{"formula": "ordered Ta0.875Nb0.125C", "sg": "R-3m, #166", "case": "chlorine dopant on a carbon site (Cl_{C}) (site 1 of 4), dopant: Cl, 4.17%", "xc": "HISS", "N(E) within ~0.4 eV of EF [states/eV per atom]": 0.246}
{"formula": "Ca3Ag4Al7 intermetallic", "sg": "P-1, #2", "case": "neutral oxygen interstitial (O_{i}), supercell of 28 atoms", "xc": "HSE03", "N(E) within ~0.4 eV of EF [states/eV per atom]": 0.321}
{"formula": "Sc3ZrO", "sg": "Cm", "xc": "DFT-PBEsol", "N(E) within ~0.4 eV of EF [states/eV per atom]": 1.075}
{"formula": "YZn2Ga2 intermetallic", "sg": "P4/nmm, #129", "case": "neutral gallium monovacancy (V_{Ga}) (4-fold site), supercell of 30 atoms", "xc": "DFT-HSE06", "N(E) within ~0.4 eV of EF [states/eV per atom]": 0.254}
{"formula": "HfCoSi (hafnium cobalt silicide)", "sg": "Pnma, #62", "case": "scandium dopant on a hafnium site (Sc_{Hf}), on 1 of 8 sublattice sites", "xc": "DFT-PBEsol", "N(E) within ~0.4 eV of EF [states/eV per atom]": 0.681}
{"formula": "Sc3CoAl5 intermetallic", "sg": "Amm2, #38", "xc": "AM05", "N(E) within ~0.4 eV of EF [states/eV per atom]": 0.554}
{"formula": "rock-salt NbC", "sg": "Fm-3m", "xc": "DFT (LDA)", "N(E) within ~0.4 eV of EF [states/eV per atom]": 0.358}
{"formula": "Bi3In3Se3S5", "sg": "P1, #1", "xc": "DFT-PBEsol", "N(E) within ~0.4 eV of EF [states/eV per atom]": 0.245, "ΔH_mix relative to In3Bi3Se8 (R-3m) and In3Bi3S8 (R-3m) [meV atom⁻¹]": 3.848}
{"formula": "Mg2Pd9Au intermetallic", "sg": "P4/mmm, #123", "case": "neutral magnesium on the palladium site (Mg_{Pd}) (site 1 of 4), supercell of 24 atoms", "xc": "DFT (LDA)", "N(E) within ~0.4 eV of EF [states/eV per atom]": 0.790}
{"formula": "TiPd9Te2 (titanium palladium telluride)", "sg": "P4/mmm, #123", "case": "neutral titanium on the tellurium site (Ti_{Te}), supercell of 24 atoms", "xc": "optB88-vdW", "N(E) within ~0.4 eV of EF [states/eV per atom]": 0.697}
{"formula": "AlGe13C2", "sg": "Cm", "case": "close pair", "xc": "HSE12s", "N(E) within ~0.4 eV of EF [states/eV per atom]": 0.108}
{"formula": "ordered Zr0.5Ti0.5PdCuAl", "sg": "P-4m2, #115", "case": "neutral titanium on the zirconium site (Ti_{Zr}), supercell of 32 atoms", "xc": "DFT-PBEsol", "N(E) within ~0.4 eV of EF [states/eV per atom]": 0.474}
{"formula": "manganese mononitride", "sg": "I4/mmm, #139", "xc": "AM05", "N(E) within ~0.4 eV of EF [states/eV per atom]": 0.561, "maximum local spin moment [μ_B]": 2.887, "experiment": "MnN (theta-MnN, tetragonally distorted NaCl type, I4/mmm): ordered moment 3.3 μB (for Mn, 300 K, neutron powder diffraction)"}
{"formula": "Ba3FeN3 (barium iron nitride)", "sg": "P63/m, #176", "case": "sulfur dopant on a nitrogen site (S_{N}), on 1 of 12 sublattice sites", "xc": "BLYP", "N(E) within ~0.4 eV of EF [states/eV per atom]": 0.387, "electron spin polarization in an energy window around EF [%]": 2.36, "total spin moment ms of the cell [μ_B]": 1.062, "maximum local spin moment [μ_B]": 1.472}
{"formula": "YRu2Ga2C", "sg": "P4/mmm", "xc": "DFT-HSE06", "N(E) within ~0.4 eV of EF [states/eV per atom]": 0.331}
{"formula": "BaCu2Si (barium copper silicide)", "sg": "Pmmn, #59", "case": "neutral interstitial copper (Cu_{i}), supercell of 32 atoms", "xc": "HSE12s", "N(E) within ~0.4 eV of EF [states/eV per atom]": 0.308}
{"formula": "YFeC (yttrium iron carbide)", "sg": "P42/mmc, #131", "xc": "TM", "N(E) within ~0.4 eV of EF [states/eV per atom]": 0.784, "electron spin polarization in an energy window around EF [%]": -24.92, "maximum local spin moment [μ_B]": 1.220}
{"formula": "Ru3CuAl6 intermetallic", "sg": "Amm2, #38", "xc": "DFT-PBEsol", "N(E) within ~0.4 eV of EF [states/eV per atom]": 0.345}
{"formula": "Ca3YPt4", "sg": "I4/mmm", "case": "neutral Y-on-Ca antisite (8-fold site), 32-atom cell", "xc": "BEEF-vdW", "remark": "doubtful", "N(E) within ~0.4 eV of EF [states/eV per atom]": 0.333}
{"formula": "HfZr12Zn3 intermetallic", "sg": "P4/mmm, #123", "case": "neutral zirconium monovacancy (V_{Zr}) (site 2 of 5), supercell of 32 atoms", "xc": "DFT-r2SCAN", "N(E) within ~0.4 eV of EF [states/eV per atom]": 0.986}
{"formula": "TiAu2 intermetallic", "sg": "I4/mmm, #139", "xc": "r2SCAN+SOC", "N(E) within ~0.4 eV of EF [states/eV per atom]": 0.525, "maximum local spin moment [μ_B]": 0.429, "maximum on-site orbital magnetic moment (absolute value) [μ_B]": 0.053}
{"formula": "Y5SiSe5", "sg": "C2/m, #12", "xc": "OFR2", "N(E) within ~0.4 eV of EF [states/eV per atom]": 0.219}
{"formula": "CaPtZnAl2 intermetallic", "sg": "I4mm, #107", "xc": "DFT-PBEsol", "N(E) within ~0.4 eV of EF [states/eV per atom]": 0.485}
{"formula": "LaCoC", "sg": "P21/c", "xc": "r2SCAN+rVV10", "N(E) within ~0.4 eV of EF [states/eV per atom]": 0.468}